DFT results

Crystal; Space group; Method; Volume [Å³ per atom]; observed
CdMgSe₂; I-42d, tetragonal; DFT-HSE06; 27.6; -
hexagonal-diamond germanium; -; DFT-r2SCAN; 22.8; Ge (Fd-3m): volume 22.64 Å³/atom (298 K, diffraction)
AlGaO₄Zn; P3m1, trigonal; DFT-r2SCAN; 10.3; -
CCa₃Te; I4/mmm, tetragonal; DFT-r2SCAN; 28.9; -
Mn3AlB; Pm-3m; DFT-r2SCAN; 13.1; -
MgRu₅; P6₃/mcm, hexagonal; DFT-r2SCAN; 13.9; -
CoIr₂NiO₆; P-1, triclinic; r²SCAN+U; 11.2; -
CrPt3Si2; P-62m; DFT-r2SCAN; 14.6; -
Cu₃NiO₄; P-1, triclinic; r²SCAN+U; 9.8; -
Sc₂SeTe₂; Immm, orthorhombic; r²SCAN+rVV10; 27.6; -
La₃MoS₆; P2₁/m, monoclinic; r²SCAN+rVV10; 22.6; -
GaLaO₆Y₂; Cm, monoclinic; DFT-r2SCAN; 14.1; -
MoNb₅Sb₂; P-4m2, tetragonal; DFT-r2SCAN; 18.0; -
GeMgN₅Sc₃; Pm, monoclinic; DFT-r2SCAN; 11.6; -
Ag₂HfIrO₅; Pm, monoclinic; DFT-r2SCAN; 13.3; -
GeO₆RuTi; P2₁, monoclinic; DFT-r2SCAN; 10.1; -
MoO₇Ta₂; Cm, monoclinic; r²SCAN+U; 13.8; -
Ba₃InN₄Sc; Pnna, orthorhombic; DFT-r2SCAN; 20.3; -
Cu₃Na₂O₄; C2/m, monoclinic; DFT-HSE06; 11.1; -
Hf₇Si; C2/m, monoclinic; DFT-r2SCAN; 20.9; -
Ti2WO6; Pmn21; r²SCAN+U; 10.8; -
AgF₂Na; R-3m, rhombohedral; DFT-r2SCAN; 13.3; -
AgCu₂P₂; P2₁/c, monoclinic; r²SCAN+rVV10; 15.0; -
MnNNb; P4/nmm, tetragonal; DFT-PBEsol; 10.8; -